Calculated properties

compound  symmetry  theory  remark  result  experimental value
LaFeRhSi2  P4/nmm  r2SCAN meta-GGA  -  largest atomic magnetic moment 2.44 μB; spontaneous magnetization 0.00 T; magnitude of the spin polarisation P at the Fermi energy 0.00 %; energy gain of the FM state over the most stable alternative spin configuration -64 meV per magnetic atom  -
Ni2MnIn  Fm-3m  r2SCAN meta-GGA  -  largest atomic magnetic moment 3.85 μB; spontaneous magnetization 1.03 T; magnitude of the spin polarisation P at the Fermi energy 58 %; energy gain of the FM state over the most stable alternative spin configuration 31 meV per magnetic atom  ordered moment = 3.7 μB (for Mn, 15 K, XMCD), saturation moment per atom = 1.1 μB (powder, ground-state spontaneous magnetisation)
LuMgCrS4  Imma  r2SCAN meta-GGA  -  largest atomic magnetic moment 2.80 μB; spontaneous magnetization 0.00 T; energy gain of the FM state over the most stable alternative spin configuration -6 meV per magnetic atom  -
TmCo2Ga3  Cmcm  r2SCAN meta-GGA  4f moments left out  largest atomic magnetic moment 0.81 μB; spontaneous magnetization 0.00 T; magnitude of the spin polarisation P at the Fermi energy 0.00 %; energy gain of the FM state over the most stable alternative spin configuration -11 meV per magnetic atom  -
Fe₆Nb₇ μ phase  -  r2SCAN meta-GGA  -  largest atomic magnetic moment 2.44 μB; spontaneous magnetization 0.00 T; magnitude of the spin polarisation P at the Fermi energy 0.00 %; energy gain of the FM state over the most stable alternative spin configuration -55 meV per magnetic atom  -
Ni₉O₁₀  P-1  r2SCAN meta-GGA  -  largest atomic magnetic moment 1.58 μB; spontaneous magnetization 0.00 T; energy gain of the FM state over the most stable alternative spin configuration -120 meV per magnetic atom  -
Ni₂MnTi₃As₆O₂₄  R3  r2SCAN+U  the magnetic order is undecided  largest atomic magnetic moment 4.10 μB; spontaneous magnetization 0.02 T; energy gain of the FM state over the most stable alternative spin configuration -5 meV per magnetic atom  -
Ti₄FeMgO₁₀  Amm2  r2SCAN meta-GGA  -  largest atomic magnetic moment 3.41 μB; spontaneous magnetization 0.00 T; energy gain of the FM state over the most stable alternative spin configuration -28 meV per magnetic atom  -
VMg₄O₅  C2/m  r2SCAN+U  -  largest atomic magnetic moment 2.20 μB; spontaneous magnetization 0.00 T; energy gain of the FM state over the most stable alternative spin configuration -142 meV per magnetic atom  -
TiFeNi6  Fm-3m  r2SCAN meta-GGA  -  largest atomic magnetic moment 3.35 μB; spontaneous magnetization 0.71 T; magnitude of the spin polarisation P at the Fermi energy 70 %; energy gain of the FM state over the most stable alternative spin configuration 132 meV per magnetic atom  -
GaFeMgO₄  Imma  r2SCAN+U  -  largest atomic magnetic moment 4.03 μB; spontaneous magnetization 0.00 T; energy gain of the FM state over the most stable alternative spin configuration -10 meV per magnetic atom  -
UNiSe₃  Pnma  r2SCAN meta-GGA  the magnetic order is undecided  largest atomic magnetic moment 2.03 μB; spontaneous magnetization 0.22 T; magnitude of the spin polarisation P at the Fermi energy 69 %; energy gain of the FM state over the most stable alternative spin configuration 3 meV per magnetic atom  -
CoNi6Al  P4/mmm  r2SCAN meta-GGA  -  largest atomic magnetic moment 2.10 μB; spontaneous magnetization 0.72 T; magnitude of the spin polarisation P at the Fermi energy 63 %; energy gain of the FM state over the most stable alternative spin configuration 17 meV per magnetic atom  -
PdMnO₄  Cmmm  r2SCAN meta-GGA  -  largest atomic magnetic moment 2.40 μB; spontaneous magnetization 0.00 T; energy gain of the FM state over the most stable alternative spin configuration -23 meV per magnetic atom  -
La3SiSb  Pnma  r2SCAN+rVV10  the magnetic order is undecided  largest atomic magnetic moment 0.17 μB; spontaneous magnetization 0.07 T; magnitude of the spin polarisation P at the Fermi energy 9 %  -
Rb3Mn2Br7  I4/mmm  r2SCAN meta-GGA  -  largest atomic magnetic moment 4.44 μB; spontaneous magnetization 0.00 T; energy gain of the FM state over the most stable alternative spin configuration -50 meV per magnetic atom  -
NiAsO₃  P-31m  r2SCAN+U  -  largest atomic magnetic moment 1.70 μB; spontaneous magnetization 0.00 T; energy gain of the FM state over the most stable alternative spin configuration -11 meV per magnetic atom  -
Fe₃MnMg₂  P6₃/mmc  r2SCAN meta-GGA  the magnetic order is undecided  largest atomic magnetic moment 3.31 μB; spontaneous magnetization 0.41 T; magnitude of the spin polarisation P at the Fermi energy 36 %; energy gain of the FM state over the most stable alternative spin configuration -69 meV per magnetic atom  -
RhSc₄  I4/m  r2SCAN+rVV10  -  largest atomic magnetic moment 0.15 μB; spontaneous magnetization 0.00 T; magnitude of the spin polarisation P at the Fermi energy 0.00 %; energy gain of the FM state over the most stable alternative spin configuration -15 meV per magnetic atom  -
Pt₃MnO₆  Cmmm  r2SCAN+U  -  largest atomic magnetic moment 4.29 μB; spontaneous magnetization 0.00 T; energy gain of the FM state over the most stable alternative spin configuration -13 meV per magnetic atom  -
Fe₅YSi₃  P4/mmm  r2SCAN meta-GGA  -  largest atomic magnetic moment 2.63 μB; spontaneous magnetization 1.15 T; magnitude of the spin polarisation P at the Fermi energy 20 %; energy gain of the FM state over the most stable alternative spin configuration 20 meV per magnetic atom  -
ReNaF₆  P4₂/mcm  r2SCAN meta-GGA  the magnetic order is undecided  largest atomic magnetic moment 0.91 μB; spontaneous magnetization 0.00 T; energy gain of the FM state over the most stable alternative spin configuration -1 meV per magnetic atom  -
C36 Laves phase Ni₂Mg  -  r2SCAN meta-GGA  the magnetic order is undecided  largest atomic magnetic moment 0.37 μB; spontaneous magnetization 0.17 T; magnitude of the spin polarisation P at the Fermi energy 42 %; energy gain of the FM state over the most stable alternative spin configuration 0.0 meV per magnetic atom  -
Mn₆Mg₂CN  P4/mmm  r2SCAN meta-GGA  -  largest atomic magnetic moment 3.27 μB; spontaneous magnetization 1.28 T; magnitude of the spin polarisation P at the Fermi energy 8 %; energy gain of the FM state over the most stable alternative spin configuration -24 meV per magnetic atom  -